First-principles data

We ran DD-RSH-CAM on chalcopyrite MgSiP2 and found that its calculated lowest direct band-to-band transition energy minus band gap in DD-RSH-CAM is 0.00 eV.

We ran LAK on orthorhombic Li4Sr3P4 in Immm, No. 71 and found that its calculated energy band gap is 0.7 eV.

We ran AMSET (on r²SCAN's bands) on monoclinic YAs3Te6 in P2_1/m, No. 11 and found that its electron mobility in the cell is 175.0 cm² V⁻¹ s⁻¹ and its μ_h in the photovoltaic cell is 19.5 cm² V⁻¹ s⁻¹.

When orthorhombic ZrFeCo in Imma, No. 74 is calculated with r²SCAN+DMFT at 600 K with a fixed double counting, paramagnetic, the DMFT bandgap E_g in the PM phase is 0.0 eV and the long-time local moment from DMFT is 0.85 Bohr magnetons.

We ran r²SCAN+rVV10 on a monoclinic TlSeS(42-3) slab in C2, No. 5 and found that its surface energy is 0.3 J/m².

When tetragonal WRu5Si4 in P4/mmm, No. 123 is calculated with PBEsol+DMFT at 600 K with a fixed double counting, the minimum of the magnetic-ion character at the VBM and at the CBM (DMFT, 0 if gapless or if the gap is set by a wide band) is 0.00 %.

When half-Heusler LiCaAs in F-43m, No. 216 is calculated with derived from VASP (r²SCAN) and from the RPA on formation and cohesion (on r²SCAN's orbitals), the RPA correction to the DFT formation energy is 0.075 eV atom⁻¹.

When monoclinic CsLi2(OH)3 in P2_1/m, No. 11 is calculated with r2SCAN meta-GGA, the shear modulus of elasticity is 16 GPa and the modulus of elasticity is 39 GPa.

When a monoclinic NaAsS2(100) slab in P2_1/c, No. 14 is calculated with r²SCAN+rVV10, the surface energy is 0.3 J/m².

When hexagonal AcN in P6_3mc, No. 186 is calculated with r²SCAN+rVV10, the average volume per atom is 25 A^3/atom.

When ZnInAlO4 in Cmcm is calculated with r2SCAN meta-GGA, the formation enthalpy is -2.3 eV atom⁻¹.

We ran r2SCAN meta-GGA on rhombohedral TeO3 in R-3c, No. 167 and found that its formation enthalpy is -0.9 eV atom⁻¹. Experiment gives it a formation enthalpy of -348 kJ/mol, or -0.902 eV/atom (298 K).

When an orthorhombic LiMgN(011) slab is calculated with r2SCAN meta-GGA, the ionization potential is 3.3 eV.

When triclinic (CH7N4)(N2SO2F5) in P-1, No. 2 is calculated with r²SCAN+rVV10, the volumetric mass density is 2.14 g/cm^3, the energy relative to competing phases is 402 meV/atom and the cohesive energy E_c is 3.65 eV atom⁻¹.

We ran r2SCAN meta-GGA on orthorhombic Mo2C in Pbcn, No. 60 and found that its bulk modulus is 308 GPa. As measured, it has a bulk modulus of 307 GPa (by high-pressure x-ray diffraction).

We ran DFT (PBEsol) on a monoclinic HfZrC(31-1) slab in C2/m, No. 12 and found that its work function φ is 3.7 eV.